Calculated properties

We ran DFT-r2SCAN on the (110) surface of Fe-Mn compound FeMn in Pm$\bar{3}$m (slab thickness = 5.9 Å) and found that its theoretical VBM–CBM gap is 0.00 eV. We ran DFT-r2SCAN on a sheet of Mo$_2$S$_3$Se in P2/m (2L) and found that its theoretical VBM–CBM gap is 1.33 eV. As measured, Mo2S3Se (alloy, P63/mmc) has an optical gap of 1.79 eV (1 layer, photoluminescence). We ran HSE06@PBE on the orthorhombic cadmium orthostannate(010) surface (slab thickness = 14.9 Å) and found that its theoretical VBM–CBM gap is 1.90 eV. When a sheet of ZrMo$_3$Se$_3$Te$_5$ in Pm (2L) is calculated with PBE+D3(BJ), the theoretical VBM–CBM gap is 0.00 eV. We ran DFT-PBE on the Ca$_4$AsSbO(100) surface in I4mm (slab thickness = 6.8 Å) and found that its theoretical VBM–CBM gap is 0.00 eV. We ran HSE06@PBE on the Ge$_4$S$_2$SeTe(010) surface in Cm (slab thickness = 9.9 Å) and found that its theoretical VBM–CBM gap is 1.11 eV. When LuOCl in P4/nmm is calculated with HSE06@PBE, the theoretical VBM–CBM gap is 6.18 eV. We ran HSE06@PBE on zinc-blende ZnS in F$\bar{4}$3m and found that its theoretical VBM–CBM gap is 3.15 eV. As measured, it has a band gap of 3.7 eV (zinc blende).